DFT results

copper magnesium oxide CuMg2O3 (Immm) by r2SCAN+U+rVV10 => volume 9.3 Å³ per atom
copper oxide CuO (P42/mmc) by r2SCAN => volume 10.8 Å³ per atom [measured: CuO (C2/c): volume = 9.85 Å³/atom (diffraction)]
LaLuO3 (Pnma) by HSE06 => volume 14.7 Å³ per atom
barium copper oxide BaCu2O4 (C2/m) by r2SCAN => volume 15.7 Å³ per atom